Simulation summary

[PET-OMat-S (machine-learned potential)] V₂Au (space group C2/m, no. 12) (remark: without LO-TO splitting): highest phonon wavenumber at q = 0 (without LO–TO splitting) = 282 cm⁻¹
[MACE-MPA-0 (machine-learned potential)] In₅GaN₆ (space group P2/m, no. 10) (remark: without LO-TO splitting): highest phonon wavenumber at q = 0 (without LO–TO splitting) = 543 cm⁻¹
[DFT (PBEsol)] NaCuC₂ (space group P4/mmm, no. 123), +1% [100] uniaxial strain, lateral dimensions fixed (remark: without LO-TO splitting): highest phonon wavenumber at q = 0 (without LO–TO splitting) = 1966 cm⁻¹
[Stillinger-Weber (force field)] tiemannite (HgSe), -2% equibiaxial strain in (110) (remark: without LO-TO splitting): highest phonon wavenumber at q = 0 (without LO–TO splitting) = 221 cm⁻¹; vs experiment: unstrained HgSe (F-43m): highest zone-centre phonon 132 cm⁻¹ (far-infrared reflectivity)
[DFT (PBEsol)] thortveitite-type In₂Si₂O₇, under uniaxial strain of +1% in the [001] direction (remark: without LO-TO splitting): highest phonon wavenumber at q = 0 (without LO–TO splitting) = 1119 cm⁻¹; vs experiment: unstrained In2Si2O7 (C2/m): highest zone-centre phonon 1175 cm⁻¹ (infrared spectroscopy)
[HSE06 hybrid DFT] BaHfP2 (space group R-3m) (remark: without LO-TO splitting): highest phonon wavenumber at q = 0 (without LO–TO splitting) = 322 cm⁻¹
[HSE06 hybrid DFT] MnRh2Ga (space group Fm-3m), +0.75% uniaxial strain along [001] (remark: without LO-TO splitting): highest phonon wavenumber at q = 0 (without LO–TO splitting) = 246 cm⁻¹
[SevenNet-l3i5 (machine-learned potential)] RbBrF₂ (space group R-3m, no. 166), -2.25% (0001) biaxial strain, out-of-plane dimension fixed (remark: doubtful: it relaxed to a cell whose proportions differ from the given one's by over 8%; without LO-TO splitting): highest phonon wavenumber at q = 0 (without LO–TO splitting) = 376 cm⁻¹
[DFT (PBEsol)] Na2YAsO4 (space group P2/m) (remark: without LO-TO splitting): highest phonon wavenumber at q = 0 (without LO–TO splitting) = 507 cm⁻¹
[r2SCAN meta-GGA] Ba₂VO₄ (space group I4/mmm, no. 139) (remark: without LO-TO splitting): highest phonon wavenumber at q = 0 (without LO–TO splitting) = 558 cm⁻¹
[MACE-MPA-0+D3(BJ) (machine-learned potential)] 3R-WS₂ (space group R3m, no. 160), under +4.5% shear between [11-20] and [0001] (remark: without LO-TO splitting): highest phonon wavenumber at q = 0 (without LO–TO splitting) = 428 cm⁻¹; vs experiment: unstrained WS2 (P63/mmc): highest zone-centre phonon 438.3 cm⁻¹ (powder, 300 K, infrared reflectance)
[vdW-DF3-opt1] CaMg₂PAs (space group P3m1, no. 156) (remark: without LO-TO splitting): highest phonon wavenumber at q = 0 (without LO–TO splitting) = 310 cm⁻¹
[WC] Sc₂O₂S (space group P-3m1, no. 164) (remark: without LO-TO splitting): highest phonon wavenumber at q = 0 (without LO–TO splitting) = 507 cm⁻¹
[MACE-MPA-0 (machine-learned potential)] TiNb₂Co (space group Imm2, no. 44), in the unit cell of TiMo₂Co (remark: without LO-TO splitting): highest phonon wavenumber at q = 0 (without LO–TO splitting) = 281 cm⁻¹
[DFT (PBEsol)] YSAt (space group P2₁/m, no. 11), in the unit cell of BiSAt (remark: without LO-TO splitting): highest phonon wavenumber at q = 0 (without LO–TO splitting) = 275 cm⁻¹
[rev-vdW-DF2] WPt2 (space group Immm), at 12 GPa (remark: without LO-TO splitting): highest phonon wavenumber at q = 0 (without LO–TO splitting) = 203 cm⁻¹